compound	symmetry	system	theory	remark	result	experimental value
HfZr<sub>2</sub>TiO<sub>8</sub>	I-4	neutral V<sub>O</sub> (4-fold site), 24-atom cell	HSE06 hybrid DFT	-	theoretical widest gap near the Fermi level 3.092 eV; theoretical gap between filled and empty levels 1.661 eV	-
Na<sub>2</sub>AgSb	Cmcm	-	HSEsol	-	theoretical widest gap near the Fermi level 1.084 eV; theoretical gap between filled and empty levels 1.084 eV	-
Si<sub>2</sub>GeN<sub>4</sub>	P1	Ga<sub>Ge</sub> (site 2 of 4), 1 in 4	DFT (PBE)	doubtful: the moment doesn't fit the electron count, so bands are partly filled on this k-mesh	theoretical widest gap near the Fermi level 3.694 eV; theoretical gap between filled and empty levels 0.000 eV	-
delafossite CuAlO2	R-3m	Zn substituting for Cu, 1 in 7	TPSS	-	theoretical widest gap near the Fermi level 1.059 eV; theoretical gap between filled and empty levels 0.000 eV	-
GaBAs<sub>2</sub>	P-4m2	-	r2SCAN meta-GGA	-	theoretical widest gap near the Fermi level 0.626 eV; theoretical gap between filled and empty levels 0.626 eV	-
theta-Al2O3	C2/m	neutral O vacancy (site 2 of 3), 30-atom cell	HSE06@PBE	-	theoretical widest gap near the Fermi level 4.622 eV; theoretical gap between filled and empty levels 4.622 eV	undoped Al2O3 (θ, C2/m): band gap = 7.4 eV
SnSi<sub>3</sub>C<sub>4</sub>	R3m	-	HSE06@PBE	-	theoretical widest gap near the Fermi level 1.405 eV; theoretical gap between filled and empty levels 1.405 eV	-
InGaN<sub>2</sub>	P3m1	neutral Ga<sub>In</sub> (site 3 of 3), 36-atom cell	PBE0@PBE	-	theoretical widest gap near the Fermi level 2.083 eV; theoretical gap between filled and empty levels 2.083 eV	In0.5Ga0.5N (alloy, wurtzite, P63mc): band gap = 1.75 eV (film, 295 K, optical absorption)
CdZn<sub>2</sub>S<sub>3</sub>	R3	neutral V<sub>Zn</sub> (site 2 of 2), 24-atom cell	DFT (PBE)	doubtful: the moment doesn't fit the electron count, so bands are partly filled on this k-mesh	theoretical widest gap near the Fermi level 1.437 eV; theoretical gap between filled and empty levels 0.000 eV	-
SrPbTi2O6	I4mm	-	AM05	-	theoretical widest gap near the Fermi level 2.012 eV; theoretical gap between filled and empty levels 2.012 eV	Pb0.5Sr0.5TiO3 (alloy): optical gap = 3.55 eV (film)
WMoSeTe3	P3m1	-	r2SCAN+rVV10	-	theoretical widest gap near the Fermi level 0.761 eV; theoretical gap between filled and empty levels 0.761 eV	-
MgTiTa<sub>2</sub>O<sub>8</sub>	P2	-	HSE06 hybrid DFT	-	theoretical widest gap near the Fermi level 4.444 eV; theoretical gap between filled and empty levels 4.444 eV	-
α-quartz BeF2	P3121	Ga substituting for Be, 1 in 9	r2SCAN0	-	theoretical widest gap near the Fermi level 4.740 eV; theoretical gap between filled and empty levels 3.659 eV; net spin moment of the cell 1 μB; largest spin moment on one atom 0.468 μB	-
matlockite-type bismuthyl iodide	-	-	HSE06@PBE	-	theoretical widest gap near the Fermi level 2.317 eV; theoretical gap between filled and empty levels 2.317 eV	band gap = 1.8 eV
thortveitite-type indium germanate	C2/m	-	r2SCAN meta-GGA	-	theoretical widest gap near the Fermi level 2.686 eV; theoretical gap between filled and empty levels 2.686 eV	band gap = 4.43 eV
ScGaN<sub>2</sub>	R-3m	-	DFT (PBE)	-	theoretical widest gap near the Fermi level 1.452 eV; theoretical gap between filled and empty levels 1.452 eV	-
MoSSe	P-6m2	Sb substituting for Mo (next to 6 S), 1 in 8	HSEsol	-	theoretical widest gap near the Fermi level 0.340 eV; theoretical gap between filled and empty levels 0.000 eV	MoSSe (P3m1): band gap = 1.96 eV (film, 1 layer, 13 K, scanning tunnelling spectroscopy)
MgCdZn2O4	P3m1	neutral O vacancy (next to 1 Mg and 3 Zn), 32-atom cell	PBE+D3	-	theoretical widest gap near the Fermi level 0.400 eV; theoretical gap between filled and empty levels 0.400 eV	-
Al<sub>2</sub>AsSb	P-4m2	-	DFT (PBEsol)	-	theoretical widest gap near the Fermi level 0.619 eV; theoretical gap between filled and empty levels 0.619 eV	-
cubic calcium zirconium oxide	Pm-3m	-	HSE06 hybrid DFT	-	theoretical widest gap near the Fermi level 4.893 eV; theoretical gap between filled and empty levels 4.893 eV	-
Ge<sub>2</sub>SSe	Pmn2<sub>1</sub>	neutral S<sub>Se</sub>, 32-atom cell	PBE0@PBE	-	theoretical widest gap near the Fermi level 2.117 eV; theoretical gap between filled and empty levels 2.117 eV	undoped Ge2SSe (alloy, Pnma): band gap = 1.28 eV (optical absorption)
silicon dioxide (SiO<sub>2</sub>)	P1	-	HSE06@PBE	-	theoretical widest gap near the Fermi level 7.551 eV; theoretical gap between filled and empty levels 7.551 eV	SiO2 (phase not stated): band gap = 9.0 eV (indirect)
Zr<sub>3</sub>SiO<sub>8</sub>	Cmmm	Sb<sub>Zr</sub> (site 2 of 2), 1 in 6	HSE06 hybrid DFT	-	theoretical widest gap near the Fermi level 2.082 eV; theoretical gap between filled and empty levels 0.000 eV	-
Zn2SSe	R3m	-	PBE+D3	-	theoretical widest gap near the Fermi level 1.596 eV; theoretical gap between filled and empty levels 1.596 eV	-
Ga<sub>2</sub>CS	R3m	-	HSE06@PBE	-	theoretical widest gap near the Fermi level 1.663 eV; theoretical gap between filled and empty levels 1.663 eV	-
Rb2MnS2	Ibam	Bi substituting for Mn, 1 in 6	r2SCAN meta-GGA	not the ground state	theoretical widest gap near the Fermi level 0.893 eV; theoretical gap between filled and empty levels 0.893 eV	-
tetragonal lanthanum oxychloride	P4/nmm	I<sub>Cl</sub>, 1 in 16	DFT (PBEsol)	-	theoretical widest gap near the Fermi level 3.865 eV; theoretical gap between filled and empty levels 3.865 eV	-
LaYNb<sub>2</sub>O<sub>8</sub>	C2	neutral Li<sub>i</sub>, 24-atom cell	DFT (PBEsol)	-	theoretical widest gap near the Fermi level 3.404 eV; theoretical gap between filled and empty levels 0.000 eV	-
LiFeTiO<sub>4</sub>	C2	-	PBE0	-	theoretical widest gap near the Fermi level 3.923 eV; theoretical gap between filled and empty levels 3.923 eV; largest spin moment on one atom 4.133 μB	-
MgZn3O4	P3m1	-	HSE06@PBE	-	theoretical widest gap near the Fermi level 3.024 eV; theoretical gap between filled and empty levels 3.024 eV	MgZn3O4 (alloy, P63mc): band gap = 3.83 eV (film, optical absorption)
Ag<sub>3</sub>Na<sub>5</sub>O<sub>4</sub>	I4/mmm	neutral V<sub>Na</sub> (10-fold site), 24-atom cell	DFT (PBE)	-	theoretical widest gap near the Fermi level 0.540 eV; theoretical gap between filled and empty levels 0.000 eV	-
HgZnSe<sub>2</sub>	R3m	-	HSEsol	-	theoretical widest gap near the Fermi level 0.614 eV; theoretical gap between filled and empty levels 0.614 eV	-